Simulation summary

orthorhombic Sc3Fe2Si3 in Cmcm, no. 63, +1.12% shear strain between [100] and [010]
functional: LDA
calculated band-gap energy: 0.00 eV

hexagonal Na2MgSn in P63/mmc, no. 194, +1% uniaxial strain along [0001]
functional: mBJ
calculated band-gap energy: 0.42 eV

hexagonal MoSeTe in P-6m2, no. 187, +0.5% biaxial strain in the (0001) plane
functional: PBE+rVV10L
calculated band-gap energy: 0.59 eV

monoclinic Ti3GeO8 in C2, no. 5
functional: GGA-PBEsol
calculated band-gap energy: 3.51 eV

cubic SrRu2SnO6 in Fm-3m, no. 225
functional: GGA-PBEsol
calculated band-gap energy: 0.00 eV

orthorhombic NaTaO3 in Pnma, no. 62
functional: GLLB-SC
calculated band-gap energy: 5.10 eV
experiment: band gap = 4.0 eV (perovskite, approximate)

tetragonal PbTiO3, -0.8% uniaxial strain along [001]
functional: GW (G₀W₀@PBE)
calculated band-gap energy: 3.38 eV

tetragonal ordered Hf0.5Zr0.5O2 in P-4m2, no. 115
functional: GW (G₀W₀@PBEsol)
calculated band-gap energy: 5.96 eV

rhombohedral ordered CdSnS0.5Se1.5 in R3m, no. 160
functional: HSE
calculated band-gap energy: 0.38 eV

CaB6 in Pm-3m, on the lattice of BaB6
functional: HSE
remark: doubtful: the step to a band edge, which was taken from another method's bands, may not hold here
calculated band-gap energy: 0.66 eV
experiment: unstrained CaB6 (cubic hexaboride, Pm-3m): band gap = 1.15 eV (single crystal, ARPES combined with RIXS and x-ray absorption)

cubic NaLaSn2O6 in Fm-3m, no. 225, at 10 GPa
functional: GGA-PBE
calculated band-gap energy: 2.07 eV

trigonal Si6GeSn5 in P3m1, no. 156, -3% biaxial strain in the (0001) plane, other dimensions held
functional: GGA-PBE
calculated band-gap energy: 0.00 eV

cubic RbCl in Pm-3m, no. 221
functional: GW (G₀W₀@PBEsol)
calculated band-gap energy: 7.67 eV
experiment: RbCl (Fm-3m): band gap = 8.29 eV

Ba4ZrTiSn2O12 in I4/mmm
functional: r²SCANh
calculated band-gap energy: 3.67 eV

monoclinic ordered In0.5Ga0.5AlO3 in Pm, no. 6
functional: PBE0@PBE
calculated band-gap energy: 4.42 eV

SiSe2 in Ibam, -2.4% uniaxial strain along [001]
functional: HSE03
calculated band-gap energy: 2.11 eV
experiment: unstrained SiSe2 (phase not stated): band gap = 2.4 eV